Simulation summary

Si4CGe3 (space group Amm2)
functional: BEEF-vdW
cell volume per atom: 19.0 Å³/atom

BaPdInSn2 (space group I4mm)
functional: PBEsol
cell volume per atom: 26.4 Å³/atom

Rb2Ca2AsSb (space group P4mm)
functional: SevenNet-0+D3(BJ) (machine-learned potential)
cell volume per atom: 36.8 Å³/atom

CsAg (space group Pm-3m)
functional: PBEsol
cell volume per atom: 40.1 Å³/atom

Ag2PbI4 (space group C2/m)
functional: GFN1-xTB (tight binding)
remark: doubtful: it relaxed to a cell whose proportions differ from the given one's by over 8%
cell volume per atom: 36.6 Å³/atom

RbLiSe (space group P-6m2)
functional: PBEsol
cell volume per atom: 27.6 Å³/atom

Nb3W (space group Pm-3n)
functional: r²SCAN
cell volume per atom: 17.8 Å³/atom

Ba2BN2H (space group R-3m)
functional: LDA
cell volume per atom: 20.8 Å³/atom

Cu3SeF2 (space group Immm)
functional: HISS
cell volume per atom: 13.6 Å³/atom

GaAl2P2Sb (space group I-4m2)
functional: PBEsol
cell volume per atom: 23.0 Å³/atom

L12 Pt3In (space group Pm-3m)
functional: optPBE-vdW
cell volume per atom: 16.8 Å³/atom
experiment: volume = 15.86 Å³/atom (diffraction)

In4AlGaN6 (space group Pm)
functional: SOGGA11
cell volume per atom: 14.0 Å³/atom